Computed values

Calculations on Be2Au (space group Fd-3m) with HISS+SOC yield a theoretical band gap of 0.00 eV. Calculations on SnPbGe3Si3 (space group Pm) (+2% biaxial strain parallel to (001), zero out-of-plane strain) with HSE06 yield a theoretical band gap of 0.00 eV. With r²SCAN, we obtain for WC-type TaC (shear strain of +1.12% between the [11-20] and [1-100] directions) a theoretical band gap of 0.00 eV. Calculations on YZr2Al6 (space group P6/mmm) with HSE06 yield a theoretical band gap of 0.00 eV. Calculations on GaAlB2Sb4 (space group Cm) with HSE06 yield a theoretical band gap of 0.72 eV. Calculations on Cd4Bi2O (space group I4/mmm) with HISS+SOC yield a theoretical band gap of 0.00 eV. Calculations on Ga2Al2N3P (space group Cmm2) with M11-L yield a theoretical band gap of 0.92 eV. Calculations on Mg2Hg2ZnS5 (space group R3m) with r²SCAN yield a theoretical band gap of 1.21 eV. Calculations on Li3Zn (space group P-6m2) with PBEsol yield a theoretical band gap of 0.00 eV. Calculations on In3GaP3As (space group Cm) (+2.4% biaxial strain in the (001) plane, other dimensions held) with HSE06 yield a theoretical band gap of 0.82 eV. Calculations on SrMg2Ti2O7 (space group Imm2) (P = 12 GPa) with HSE06 yield a theoretical band gap of 3.63 eV. With OFR2, we obtain for Zr2AuAg (space group Pmmm) a theoretical band gap of 0.00 eV. Calculations on Mg2Hg2RhNi (space group C2) with LDA yield a theoretical band gap of 0.00 eV. When In2Ge2O7 (C2/m) is measured, the band gap is 4.43 eV. Calculations on In2Ge2O7 (space group P2_1/c) with HSE06 yield a theoretical band gap of 3.76 eV. In experiments on unstrained CoB (Pnma), the band gap is 0 eV (a metal, no gap). With r²SCAN, we obtain for CoB (space group Pnma) (biaxially strained by -1.6% in the (001) plane) a theoretical band gap of 0.00 eV. Calculations on Cu3Sn4 (space group C2/m) (shear strain of +1.12% between the [100] and [010] directions) with HSE06 yield a theoretical band gap of 0.00 eV. Calculations on Ta2Nb2Ru (space group I4/mmm) with PBEsol+DMFT yield a theoretical band gap of 0.00 eV. Calculations on CaMg2Hg2 (space group I4/mmm) (lattice fixed to that of CaMg2Au2) with HSE06 yield a theoretical band gap of 0.00 eV. With rVV10+U, we obtain for Lu4P3Sb (space group Cmmm) a theoretical band gap of 0.00 eV. With r²SCAN, we obtain for In2Ga2As3Sb (space group P3m1) (+0.8% strain applied along the [1-100] axis) a theoretical band gap of 0.00 eV. With HSE06, we obtain for Sc2TeSe (space group R-3m) a theoretical band gap of 0.00 eV. Measurements on CoPt (phase not stated) find a band gap of 0 eV (metallic, no gap). With HSE06, we obtain for CoPt (space group Pmma) (remark: not the ground state) a theoretical band gap of 0.00 eV. Calculations on Ti3Zn2Ga (space group P-3m1) (lattice fixed to that of Sc3Zn2Ga) with LDA yield a theoretical band gap of 0.00 eV. In experiments on Be3N2 (Ia-3), the band gap is 3.8 eV (film, ellipsometry). Calculations on Be3N2 (space group P63/mmc) with r2SCAN+D4 yield a theoretical band gap of 4.03 eV. When Pd (phase not stated) is measured, the band gap is 0 eV (a metal, no gap). With PBEsol, we obtain for dhcp Pd a theoretical band gap of 0.00 eV. Calculations on ZnAl2GeO6 (space group R3) (lattice fixed to that of ZnAl2SnO6) with HLE17 yield a theoretical band gap of 3.75 eV. Calculations on CaMg5P4 (space group P-3m1) (biaxially strained by +1.6% in the (0001) plane) with HSE06 yield a theoretical band gap of 1.79 eV. With DD-RSH-CAM, we obtain for Hf2GeN4 (space group I-42d) (+1.2% strain applied along the [001] axis) a theoretical band gap of 3.17 eV. Calculations on BaSrCdAs2 (space group Cmc21) with HSE06 yield a theoretical band gap of 1.24 eV. Calculations on V2CO (space group I4_1/amd) with r²SCAN yield a theoretical band gap of 0.00 eV. In the lab, Al0.40In0.60N (alloy, P63mc) shows an optical gap of 2.3 eV (film, 298 K, apparent gap, high residual carrier concentration, optical transmittance). Calculations on In3Al2N5 (space group I-4m2) with DD-r2SCANH yield a theoretical band gap of 1.83 eV. Experiment gives unstrained KSnSb (P63mc) a band gap of 0.54 eV (powder, diffuse reflectance). With PBEsol+D3, we obtain for KSnSb (space group P3m1) (lattice fixed to that of RbSnSb) a theoretical band gap of 0.23 eV.